Calculated properties

r2SCAN+D3(BJ) predicts that monoclinic ThCaBr6 [C2/m] has a min. optical phonon freq. at Γ (imag. as negative) of 28.13 cm⁻¹. DFT (LDA) gives cubic WN2 [Fd-3m] an average volume per atom of 24.8 Å^3/atom. When WN2 (R-3m) is measured, the volume is 13.18 Å³/atom (diffraction). DFT-PBEsol gives tetragonal SnAuPd [I4mm] (constrained to the AgAuSn lattice) (remark: doubtful) an avg. Fermi velocity v_F of 8.960 10⁵ m/s. DFT (r2SCAN) gives Ba2TaSnO6 [P4/mmm] (+1.5% uniaxial strain along [110], other dimensions held) (remark: without LO-TO splitting) a highest optical phonon frequency at Γ of 640 cm⁻¹. DFT-PBEsol gives ZrScFePd [I4/mmm] a heat of formation of -0.50 eV per atom. HSE12s predicts that monoclinic AlOsO4 [P2_1/c] has a largest single-site spin moment (m_max) of 0.585 μ_B. r2SCAN+D3(BJ) gives trigonal SnAl2MgO6 [P-3m1] an average electron effective mass of 0.46 m_e. DFT (r2SCAN) predicts that HfNbCu [P4/nmm] has an average volume per atom of 17.1 Å^3/atom.